{"compound": "rhombohedral antimony selenide", "system": "sheet, 2 layers", "method": "DFT-LDA", "valence band maximum below the vacuum level [eV]": 5.3, "experimental value": "Sb2Se3 (orthorhombic, Pbnm setting, Pnma): ionisation energy 5.13 eV ((100) face, XPS valence band edge and secondary electron cut-off)"}
{"compound": "silica (SiO2)", "space_group": "I41/amd", "system": "(100) surface, 7.0 Å film", "method": "HSE06@PBE", "computed smallest valence-to-conduction band gap at the same k-point [eV]": 6.659, "experimental value": "bulk SiO2 (P42/mnm): optical gap 8.75 eV (single crystal, 290 K, optical absorption threshold)"}
{"compound": "AuAl7Sc8", "space_group": "I4/mmm", "system": "close pair", "method": "r2SCAN meta-GGA", "density of states within about 0.4 eV of the Fermi energy [states/eV per atom]": 0.529}
{"compound": "Si3GeC2O4", "space_group": "C2", "system": "sheet, 2 layers", "method": "PBE+D3(BJ)", "cleavage energy Ecl [J/m²]": 0.4}
{"compound": "MoWTa", "system": "(100) film, about 8 Å thick (on the ordered crystal's own axes), with Nb for the outermost Mo", "method": "DFT-LDA", "workfunction [eV]": 3.7}
{"compound": "GeSb2Se4", "space_group": "R3m", "system": "sheet, 1 layer", "method": "DFT-LDA", "remark": "doubtful", "conduction band minimum below the vacuum level [eV]": 5.1}
{"compound": "MoSeTe", "space_group": "P-3m1", "system": "sheet, 2 layers", "method": "DFT-LDA", "computed E_gap [eV]": 0.5}
{"compound": "Ti2Hf2CN3", "space_group": "R-3m", "system": "neutral missing C atom, 32-atom cell", "method": "rSCAN", "density of states within about 0.4 eV of the Fermi energy [states/eV per atom]": 0.305}
{"compound": "FeCo2Pt3", "space_group": "C2/m", "system": "(010) surface, 5.7 Å film", "method": "WC", "workfunction [eV]": 4.9}
{"compound": "SiGe (0001)", "space_group": "P-6m2", "system": "12.9 Å film, hydrogen-capped", "method": "r2SCAN meta-GGA", "computed E_gap [eV]": 0.9, "experimental value": "Si0.5Ge0.5 (alloy, amorphous): optical gap 1.43 eV (film, hydrogenated a-Si,Ge:H, about 50 at.% Ge, magnetron sputtered, Tauc plot)"}
{"compound": "PtAs2", "space_group": "Pa-3", "system": "Pd substituting for Pt, 1 in 8", "method": "DFT (PBE)", "computed energy gap between occupied and unoccupied states [eV]": 0.000}
{"compound": "potassium iodide (KI)", "system": "(001) film, about 11 Å thick, with Rb for the outermost K", "method": "DFT (PBEsol)", "conduction band minimum below the vacuum level [eV]": 1.7}
{"compound": "AlGaAsP", "space_group": "Pm", "method": "DFT (PBEsol)", "mean atomic volume [Å3/atom]": 22}
{"compound": "Cd2Pb3SeTe4 (11-20)", "space_group": "R-3m", "system": "6.6 Å film", "method": "DFT (PBE)", "computed E_gap [eV]": 0.2}
{"compound": "Pd4GeSi (100)", "space_group": "C2/m", "system": "13.2 Å film", "method": "DFT (PBEsol)", "workfunction [eV]": 4.6}
{"compound": "Ga4AlAs5", "space_group": "I-4", "system": "(100) surface, 9.0 Å film", "method": "DFT (PBEsol)", "mean nearest-neighbour (NN) spacing [Å]": 2.506, "geometric slab thickness excluding atomic radii [Å]": 7.847, "minimum interatomic distance [Å]": 2.451}